DFT results

1. SrNi₂As₂ (I4/mmm), (001) in-plane biaxial strain of +1%: PBE electronic DOS in a window of about ±0.2 eV centered on the Fermi energy 0.593 states/eV per atom, E_strain 0.790 meV/atom, avg. in-plane stress (+ = tension) 0.742 GPa
2. PtNiCu₂ (C2/m), under biaxial strain of +3% in the (010) plane, other dimensions fixed: PBE density of states at the Fermi level 0.631 states/eV per atom, avg. Fermi velocity vF 4.402 10⁵ m/s, avg. in-plane stress (+ = tension) 10.48 GPa
3. ZrSn₃Se₈ (R3̄m), lattice parameters set to ZrSn₃S₈ values: PBEsol mean nearest-neighbor separation 2.661 Å, mean distance between the selenium site and the 3 closest atoms 2.677 Å
4. In₂AlN₃ (Imm2), ε_[001] = -1.2%, uniaxial: SevenNet-l3i5+D3(BJ) (machine-learned potential) E_strain 0.550 meV/atom, uniaxial normal stress (compression negative) -1.067 GPa
5. TiTaMo₆ (P4/mmm), external pressure of 6 GPa: PBE volume per atom 15.6 Å³/atom
6. CdHg₂Te₃ (Imm2): Stillinger-Weber (force field) shear modulus (VRH average) 16.13 GPa, Hill-averaged Young's modulus 42.94 GPa, Poisson's ratio (Voigt–Reuss–Hill average) 0.331, isotropic aggregate VP 2.951 km s⁻¹, shear sound speed (polycrystalline) 1.482 km s⁻¹, Debye characteristic temperature from elastic data 153.1 K
7. Mn₂CoNi (P4/mmm): r2SCAN net spin moment 2.27 Bohr magnetons per atom
8. LiHP₂O₆ (R32): PBEsol calculated minimum direct band gap 3.377 eV
9. YHfCoNi (Pmc2₁): SCAN electronic DOS in a window of about ±0.2 eV centered on the Fermi energy 0.731 states/eV per atom
10. Pb₂HfTiO₆ (Pmm2): PET-MAD-S 1.6 (machine-learned potential) volume per atom 13.6 Å³/atom
11. LuAl₃O₆ (R3), lattice parameters set to GaAl₃O₆ values: HSE06@PBE calculated bandgap energy 7.81 eV
12. In₂AlAs₃ (P3m1): LDA volume per atom 25.5 Å³/atom
13. BaCaTi₂O₆ (Pmm2): SevenNet-l3i5 (machine-learned potential) volume per atom 12.7 Å³/atom
14. Al₃Ni₂ (R3̄m): SevenNet-l3i5 (machine-learned potential) volume per atom 13.6 Å³/atom
15. SnSi2O6 (C2): r2SCAN ΔEf -2.52 eV per atom
16. HgZn₅Se₆ (Pm), (001) in-plane biaxial strain of -1%: r2SCAN calculated minimum direct band gap 1.123 eV
17. Li₂Pd₂PtSN₈ (C2/m), +1.5% [010]/[001] shear strain: PBE electronic DOS in a window of about ±0.4 eV centered on the Fermi energy 0.569 states/eV per atom, E_strain 0.321 meV/atom, shearing stress 0.636 GPa
18. 4H-SnS₂: PBE+D3(BJ) calculated bandgap energy 1.08 eV [expt.: band gap = 2.22 eV (4-layer polytype, optical absorption)]
19. SnMoS₄ (P6̄m2), under biaxial strain of +1.5% in the (0001) plane, other dimensions fixed: PBE+D3(BJ) E_strain 6.088 meV/atom, avg. in-plane stress (+ = tension) 3.324 GPa
20. InAlPCl (R3m): r2SCAN+D3(BJ) calculated minimum direct band gap 1.569 eV
21. LiOH (P4/nmm): LDA electron effective mass m* 0.68 m_e
22. Ta4MoS10, sheet: LDA vacuum work function 6.18 eV
23. BiSb3Se2Te4, sheet, +1.6% uniaxial strain in its plane, at right angles to a shortest lattice vector, other dimensions held: PBEsol mean nearest-neighbor separation 2.970 Å, thickness t measured between outermost atomic centres 7.027 Å, d_min(Se–first shell) 2.989 Å, longest Se–neighbour distance in the first coordination sphere 3.044 Å
24. Al₄P₂AsSb (Pmm2), external pressure of 1.5 GPa: PET-OMat-S (machine-learned potential) volume per atom 23.1 Å³/atom
25. YGaN2 (I41/amd): PBEsol ΔEf -0.93 eV per atom
26. Ba₂ZrTiO₆ (Pmm2), ε_[001] = +0.75%, uniaxial: WC electron effective mass m* 0.68 m_e
27. Bi₂Sb₂SeS₃Te₂, atomically thin sheet: HSE06 calculated minimum direct band gap 1.718 eV
28. Pt5CoSi2Ge (Pm): r2SCAN net spin moment 0.13 Bohr magnetons per atom
29. TiTaAl₄ (Amm2): r2SCAN electronic DOS in a window of about ±0.2 eV centered on the Fermi energy 0.380 states/eV per atom
30. LiNbO₂ (P6₃/mmc): PBE volume per atom 9.7 Å³/atom [expt.: volume = 9.66 Å³/atom (diffraction)]
31. ZnS, atomically thin sheet: LDA calculated minimum direct band gap 2.370 eV
32. PbAl2TiO6 (I-42m), at 15 GPa: PBE lattice parameter along the a axis 5.122 Å, lattice constant c 7.354 Å, D_calc 6.972 g/cm³, mean nearest-neighbor separation 1.949 Å, d_min(O–first shell) 1.838 Å, longest O–neighbour distance in the first coordination sphere 1.987 Å